monoclinic Zr₂TiC₂ (010) [C2/m] (slab thickness = 7.0 Å) was studied in HSE06 (remark: doubtful: it includes the strain energy of another functional's geometry), where its γ_surf equals 1.73 J/m².
Within r²SCAN, neutral V(Np) in cubic NpPd₃ (32 atoms per supercell) is found to have a N(E) within ~0.4 eV of EF of 0.478 states/eV per atom, a spin polarization near the Fermi level of 3.32 %, a net spin magnetic moment per cell of 4.669 μ_B and a largest on-site spin moment of 3.361 μ_B.
LaCu2F6 [C2/m] was studied in HSE06, where its N(E) within ~0.2 eV of EF equals 0.172 states/eV per atom, its spin polarization near the Fermi level equals -100 % and its largest on-site spin moment equals 0.444 μ_B.
Within PBEsol, tetragonal Nb₂IrPd (110) [P4/mmm] (slab thickness = 6.0 Å) is found to have a work function φ of 4.36 eV.
In the lab, undoped AgAlO2 (R-3m) shows an optical gap of 3.6 eV (powder, diffuse reflectance). Within HSE06, As(Al) in delafossite silver aluminum oxide [R-3m] (1/16 substitution) is found to have a theoretical maximum bandgap in the neighbourhood of the Fermi energy of 1.968 eV and a theoretical HOMO-LUMO energy gap ΔEHL of 1.968 eV.
Within r2SCAN+rVV10, Ti(Sc) in a sheet of scandium thiophosphate (1/6 substitution) (remark: doubtful: it includes the strain energy of another functional's geometry) is found to have a ΔE_sub of 1.76 eV.
monoclinic GeSiO₄ (010) [Pc] (slab thickness = 7.1 Å) was studied in PBEsol, where its theoretical energy gap equals 3.02 eV.
Within LDA, orthorhombic Au₆Ag₂Ge [Cmmm] is found to have a N(E) within ~0.2 eV of EF of 0.326 states/eV per atom.
Within PBEsol+SOC, tetragonal NdRh₂P₂ [P4/nmm] is found to have a magnetic moment per atom of 0.63 Bohr magnetons per atom.
A neutral As-on-Al antisite (next to 2 As and 2 P) in In4Al4P3As5 [Cm] (32-atom cell) was studied in HSE06, where its theoretical maximum bandgap in the neighbourhood of the Fermi energy equals 0.782 eV and its theoretical HOMO-LUMO energy gap ΔEHL equals 0.782 eV.
Within optB88-vdW, tetragonal La₅Ga₄Al [P4/mmm] (remark: doubtful: it includes the strain energy of another functional's geometry) is found to have a formation energy of -0.54 eV per atom.
In3AlAs4 [Fmm2] was studied in HSE06, where its theoretical energy gap equals 0.94 eV.
Within PBEsol, rhombohedral In₂Ga₂STe₃ [R3m] is found to have a volume of 25.0 Å³ per atom.
Within MS-B86bl, Lu(Sc) (next to 8 Sc and 4 Zr) in tetragonal MgSc₄Zr [P4/mmm] (1/16 substitution) (remark: doubtful: it includes the strain energy of another functional's geometry) is found to have a ΔE_sub of 0.06 eV.
monoclinic MgCdZnTe₃ [Cm] was studied in r2SCAN+SOC, where its electron effective mass equals 0.13 m₀.
tetragonal Sc₄RuAg₃ (110) [P4/mmm] (slab thickness = 9.2 Å) was studied in PBEsol, where its work function φ equals 3.71 eV.